Computed values

compound	space group	system	functional	remark	result	measured
Co₂NI	P3m1, trigonal	-	MACE-MPA-0 (machine-learned potential)	-	bulk modulus 51 GPa	-
nickel oxide	P4₂/mmc, tetragonal	under uniaxial strain of -2% in the [100] direction	rigid-ion Morse (force field)	-	energy relative to the unstrained cell 4.029 meV/atom; uniaxial stress, positive in tension -5.555 GPa	-
gold	-	-	DFT-PBEsol	-	elastic constant C44 35.87 GPa	C44 42 GPa (cubic, single crystal, 296.5 K)
Ni₆PtPd	P4/mmm, tetragonal	+1.12% [001]/[110] shear strain	PET-OMat-S (machine-learned potential)	-	energy relative to the unstrained cell 0.533 meV/atom; shear stress 1.266 GPa	-
MnCdSe₂	R3m, rhombohedral	-	PBE0	not the ground state	largest spin moment on one atom 4.529 μB	-
W₃TaGeSi₇	Cm, monoclinic	under uniaxial strain of +3% in the [010] direction	DFT-PBE	doubtful: the average over energy may be far from the value at the Fermi level itself, and can even change the other way	density of states within about 0.4 eV of the Fermi level 0.216 states/eV per atom	-
InAg	R-3m, rhombohedral	+1% (0001) biaxial strain	DFT (LDA)	-	density of states within about 0.2 eV of the Fermi level 0.346 states/eV per atom; mean Fermi velocity 11.94 10⁵ m/s	-
ordered CsCl₀.₈I₀.₂	P4/mmm, tetragonal	-	DFT-PBE	-	formation energy -1.8 eV per atom	-
barium iron niobate	P4/mmm, tetragonal	-	SevenNet-l3i5 (machine-learned potential)	-	lowest optical phonon at the zone centre (negative if imaginary) -118.8 cm⁻¹	-
quartz (silica)	P3₂21, trigonal	-1.5% (0001) biaxial strain	non-SCC DFTB (tight binding)	-	volume 12 Å³ per atom	unstrained SiO2 (P3121): volume 12.62 Å³/atom (diffraction)
MoTiSi	P-62m, hexagonal	-	PET-OMat-S (machine-learned potential)	-	elastic constant C44 90.19 GPa; Poisson's ratio (Hill average) 0.304; longitudinal speed of sound in a polycrystal 6.864 km/s; transverse speed of sound in a polycrystal 3.645 km/s; elastic Debye temperature 489.9 K	-
GaInS₃	R3c, rhombohedral	-	DFT-r2SCAN	-	volume 20 Å³ per atom	-
ordered Zr₀.₂₅Ti₀.₇₅N	Pm-3m, cubic	-	DFT-r2SCAN	-	density of states within about 0.2 eV of the Fermi level 0.425 states/eV per atom	-
Ni₆Co₃FeMn₂	Pmm2, orthorhombic	-	MEAM (force field)	-	volume 11 Å³ per atom	-
Sr2TiIrS6	I4/m	at 3 GPa	DFT-PBE	-	density of states within about 0.2 eV of the Fermi level 0.414 states/eV per atom	-
L10 CuNi	-	-	DFT-r2SCAN	-	lowest optical phonon at the zone centre (negative if imaginary) 200.4 cm⁻¹	-
InGa	Pm-3m	-	DFT (LDA)	-	formation energy 0.1 eV per atom	-
calcium metatantalate	P4₂/mnm, tetragonal	+0.8% (100) biaxial strain	CHGNet 0.3.0 (machine-learned potential)	-	energy relative to the unstrained cell 1.041 meV/atom; mean in-plane stress, positive in tension 1.614 GPa	-
Si₄CGe₃	Amm2, orthorhombic	under uniaxial strain of -3% in the [100] direction	GFN1-xTB (tight binding)	-	volume 19 Å³ per atom	-
Sn₂GeSi₃As₈	Pm, monoclinic	-	DFT-PBEsol	-	density of states within about 0.4 eV of the Fermi level 0.276 states/eV per atom	-
NaNbO3	R3m	-	PBE+D2	-	mean electronic relative permittivity 5.131; long-wavelength refractive index (mean over directions) 2.265; birefringence (extraordinary less ordinary index) -0.107	-
NbTaO₅	Pmmm, orthorhombic	-	DFT-PBE	doubtful: it includes the strain energy of another functional's geometry	formation energy -2.7 eV per atom	-
ordered Bi₂Te₁.₅Se₁.₅	-	nanosheet, under an in-plane biaxial strain of +1.5%	r2SCAN+D3(BJ)	-	electron affinity 4.9 eV	-
Sc2Al2C2Si	R3m	-	DFT-PBEsol	-	volume 16 Å³ per atom	-